DFT results

r2SCAN gives Li$_3$P in P6/mmm, #191 a ΔE$_f$ of -0.69 eV per atom. r2SCAN gives CsCu$_2$Si in R$\bar{3}$m, #166 an electrical resistivity of a square nanowire 8 nm wide at 300 K (r2SCAN) of 27.0 micro-ohm cm. Boltzmann equation in r²SCAN predicts that PRhS in P2$_1$3, #198 (temperature: 300) has an average κ$_L$ (r2SCAN, 300 K) of 42.5 W/m·K. PBE predicts that AsHfIr in P6$_3$mc, #186 has a theoretical VBM–CBM gap of 0.00 eV. r2SCAN gives AlLiS$_4$Sn in I$\bar{4}$, #82 a m*$_{DOS}$,e of 0.61 m₀, a lightest principal electron mass of 0.58 m₀, an electron effective mass in the heaviest direction of 0.83 m₀, an energy separation to the next conduction band at the CBM of 0.91 eV, a m*$_{DOS}$,h of 7.05 m₀ and a hole effective mass in the lightest direction of 2.59 m₀. r²SCAN+rVV10 gives PtSeS in P3m1 a V/N of 19.8 Å³ per atom. r2SCAN predicts that TiBeC in P-6m2 has a ΔE$_f$ of -0.68 eV per atom. G0W0 from r²SCAN (with r²SCAN's spin-orbit coupling added) predicts that AsCs$_2$LiO$_4$ in Cmc2$_1$, #36 has a theoretical E$_g$^dir (G0W0+SOC) of 7.28 eV and a theoretical difference between the direct and fundamental band gaps (G0W0+SOC) of 0.00 eV. r2SCAN predicts that LiYbAlF6 in P-31c has a V/N of 11.9 Å³ per atom. HSE06 predicts that GaGeO$_6$Sb in P4$_2$nm, #102 has a net magnetic moment μ of 0.00 μB/atom. r2SCAN gives HfZrCu in Fmmm (remark: the magnetic order is undecided) a maximum atomic magnetic moment μ$_{max}$ of 0.07 μB, a magnetic polarization J of 0.03 T, an absolute DOS spin polarization at E$_F$ of 3 % and an energy gain of the FM state over the most stable alternative spin configuration of 1.5 meV per magnetic atom. PBEsol, harmonic predicts that BBeIr$_2$Lu in I4mm, #107 (element: Ir) has a lowest non-acoustic phonon frequency at Γ using the PBEsol functional (negative values denote imaginary modes) of 103 cm⁻¹, a highest Γ-point phonon frequency without LO-TO splitting (PBEsol) of 548 cm⁻¹, a min ω$_{ph}$(q) over cell-doubling q (PBEsol, < 0 if imaginary) of 61 cm⁻¹, a PBEsol frequency of the most unstable phonon mode (negative, or 0 if no mode is unstable) of 0 cm⁻¹, a maximum phonon frequency (PBEsol) of 571 cm⁻¹ and a mean vibrational frequency calculated with the PBEsol functional of 274 cm⁻¹. r²SCAN+rVV10 gives Ca2CuPI2 in P63/mmc a net magnetic moment μ of 0.00 μB/atom. r2SCAN predicts that ZrCuSi in Pnma has a fraction of incident solar radiation absorbed by a flat surface of 49 %, a −ε′/ε″ (633 nm) of 0.00, a R(633 nm) of 49 %, a light transmittance τ$_v$ of a layer of thickness 10 nm under daylight illumination of 24 %, a reflectance difference between polarizations at 633 nm of 6 points and an average interband ε$_2$ from 800 to 2500 nm of 27.2. r2SCAN predicts that BHfOs$_3$ in Pm$\bar{3}$m, #221 has a net magnetic moment μ of 0.00 μB/atom. r2SCAN gives CaF$_3$K in R$\bar{3}$c, #167 a net magnetic moment μ of 0.00 μB/atom. r²SCAN with independent particles and HSE06's gap, at 589 nm predicts that CsF$_6$Ta in R$\bar{3}$, #148 (gap: HSE06, wavelength: 589, thickness: 500) has a refractive index at 589 nm (for photon energies below the direct gap) of 1.50 and a birefringence at 589 nm (if below the direct band gap) of 0.012. r²SCAN+D4 gives NbBO4 in I41/amd a V/N of 8.8 Å³ per atom. In the lab, it shows a volume of 8.81 Å³/atom (diffraction). r2SCAN predicts that O$_{25}$PTa$_9$ in P4/n, #85 has a V/N of 13.3 Å³ per atom. r2SCAN gives Nb$_6$O$_{26}$Si$_4$Sr$_3$ in Pmn2$_1$, #31 a theoretical density of 4.23 g cm⁻³, an energy relative to competing phases of 17 meV/atom and a crystal binding energy relative to isolated atoms of 6.58 eV per atom. r2SCAN predicts that AgCaZn in Pnma, #62 has a theoretical density of 5.42 g cm⁻³, an energy relative to competing phases of -1 meV/atom, a crystal binding energy relative to isolated atoms of 2.44 eV per atom and a density of states at the Fermi energy of 0.55 per eV per atom. r²SCAN+rVV10 gives AgCl$_6$LaRa in P$\bar{6}$, #174 a ΔE$_f$ of -2.39 eV per atom. r²SCAN+rVV10 gives BaBi$_2$Mg$_2$ in P$\bar{3}$m1, #164 an electron band mass of 0.34 m₀. r2SCAN gives K$_3$S$_4$Ta in I$\bar{4}$3m, #217 a net magnetic moment μ of 0.00 μB/atom. HSE06 gives Ca$_2$LiP$_3$Zn$_2$ in P6$_3$/mmc, #194 a theoretical minimum vertical gap between the valence and conduction bands of 1.65 eV, a theoretical density of 3.35 g cm⁻³ and an energy relative to competing phases of 17 meV/atom. r2SCAN predicts that FeMgSc$_2$ in P4/mmm, #123 has a V/N of 20.1 Å³ per atom. r²SCAN+rVV10 predicts that BaCuAs in P63/mmc has a V/N of 24.7 Å³ per atom. DD-r²SCANH with spin-orbit coupling predicts that F$_4$La$_2$Te in R$\bar{3}$m, #166 has a bandgap difference (lowest direct − fundamental, DD-r2SCANH) of 0.00 eV. r²SCAN, for the best-conducting or the mean polarisation predicts that N$_4$OZr$_4$ in I4/m, #87 has a first plasmon energy E$_p$ (best-conducting or mean polarisation) of 2.40 eV. at 0 K, r²SCAN predicts that CsTa2O5(OH) in Cc has a largest component of the clamped Pockels tensor of 23.92 pm/V, a maximum clamped electro-optic figure of merit n³r of 195.2 pm/V and a maximum clamped EO figure of merit n³r/ε$_r$ (ε$_r$ in the field direction) of 5.55 pm/V. r²SCAN+rVV10 gives O$_4$Sn$_2$Ti in P4$_2$/mbc, #135 a theoretical density of 5.47 g cm⁻³, an energy relative to competing phases of 28 meV/atom and a crystal binding energy relative to isolated atoms of 5.58 eV per atom. r2SCAN gives CaHF in P-62m a theoretical density of 2.69 g cm⁻³, an energy relative to competing phases of 48 meV/atom and a crystal binding energy relative to isolated atoms of 4.18 eV per atom.